Simulation summary

- ordered Hf0.8Ti0.2S1.2Se0.8 in P3m1: r2SCAN+D3(BJ) (remark: without LO-TO splitting) ω_max(Γ) 332 cm⁻¹
- nickel monogermanide in P213: SevenNet-0 (machine-learned potential) (remark: without LO-TO splitting) ω_max(Γ) 243 cm⁻¹
- ZnAu2Al in P63/mmc: PBEsol (remark: without LO-TO splitting) ω_max(Γ) 297 cm⁻¹
- ordered Cd0.25Hg0.25Zn0.5Se in P3m1, pressurized to 4 GPa: HSE06 (remark: without LO-TO splitting) ω_max(Γ) 244 cm⁻¹
- CsLi2F3 in Immm: PET-MAD-S 1.6 (machine-learned potential) (remark: without LO-TO splitting) ω_max(Γ) 435 cm⁻¹
- PdNi2Ga in P4/mmm, biaxially strained by -0.8% in the (110) plane: PBEsol (remark: without LO-TO splitting) ω_max(Γ) 273 cm⁻¹
- Pd2CoNi in C2/m: SevenNet-l3i5 (machine-learned potential) (remark: without LO-TO splitting) ω_max(Γ) 257 cm⁻¹
- AuSn2 in Pnnm, +1.5% biaxial strain in the (010) plane: HSE06 (remark: without LO-TO splitting) ω_max(Γ) 161 cm⁻¹
- rock-salt CaO in Fm-3m: r2SCAN (remark: without LO-TO splitting) ω_max(Γ) 284 cm⁻¹; vs experiment: highest zone-centre phonon = 311 cm⁻¹
- TaZr2Ge6 in C222: PET-OMat-S (machine-learned potential) (remark: without LO-TO splitting) ω_max(Γ) 247 cm⁻¹
- Hf6O in P-31m, using the Ti6O cell parameters: PBEsol (remark: without LO-TO splitting) ω_max(Γ) 613 cm⁻¹
- ordered Mo0.5W0.5Se1.75S0.25 in Cm, uniaxial strain ∥ [001]: -0.5%: rVV10 (remark: without LO-TO splitting) ω_max(Γ) 385 cm⁻¹
- SnCd3STe3 in Pm, on the lattice of SnGe3STe3: r2SCAN (remark: without LO-TO splitting) ω_max(Γ) 231 cm⁻¹
- In4N2PAs in Pm, +4.5% shear strain between [010] and [001]: r2SCAN (remark: without LO-TO splitting) ω_max(Γ) 500 cm⁻¹
- KLaBaF6 in P3: HSE06 (remark: without LO-TO splitting) ω_max(Γ) 380 cm⁻¹
- Pt5Au in P4/mmm, pressurized to 10 GPa: PET-OMAD-S (machine-learned potential) (remark: without LO-TO splitting) ω_max(Γ) 209 cm⁻¹